Calculated properties

Calculations on wurtzite MgSe (P63mc) (+2.4% biaxial strain in the (10-10) plane) with SOGGA11 yield a calculated band gap of 3.1 eV. As measured, unstrained MgSe (zinc blende, F-43m) has a band gap of 4.05 eV (300 K).
With HISS, we obtain for LaRhSi$_{3}$ (Fmm2) a calculated band gap of 0.0 eV. Experiment gives LaRhSi3 (I4mm) a band gap of 0 eV (a metal, no gap).
With HSE12, we obtain for LaYGaAl (F-43m) a calculated band gap of 0.0 eV.
Calculations on LiHfPtIn (F$\bar{4}$3m) with DD-RSH-CAM yield a calculated band gap of 1.2 eV.
Calculations on LaLuCu$_{2}$O$_{2}$Se$_{2}$ (P4mm) (on the lattice of LaLuCu2O2Te2) with GGA-PBEsol yield a calculated band gap of 0.5 eV.
Calculations on RuRhAl$_{2}$ (Fm$\bar{3}$m) (on the lattice of RuNiAl2) with HSE yield a calculated band gap of 0.0 eV.
Calculations on SrAl$_{2}$O$_{4}$ (Pnma) (at 10 GPa) with DD-r2SCANH yield a calculated band gap of 7.9 eV. When SrAl2O4 (P21) at ambient pressure is measured, the optical gap is 6.5 eV (onset of fundamental absorption in VUV spectra).
Calculations on TiNb$_{2}$VN$_{4}$ (Pmm2) with rVV10 yield a calculated band gap of 0.0 eV.
With HSE, we obtain for Y$_{4}$Te$_{3}$Se$_{2}$S$_{2}$ (C2) a calculated band gap of 2.2 eV.
With HSE, we obtain for Cd3Se2Te (C2) a calculated band gap of 0.7 eV.
Calculations on Ru$_{2}$IrNi$_{2}$Al$_{5}$ (P4mm) (+3% uniaxial strain along [100], other dimensions held) with HSE yield a calculated band gap of 0.0 eV.
With TASK, we obtain for MgNaAgSnS$_{4}$ (I$\bar{4}$) (+1.6% uniaxial strain along [001]) a calculated band gap of 2.6 eV.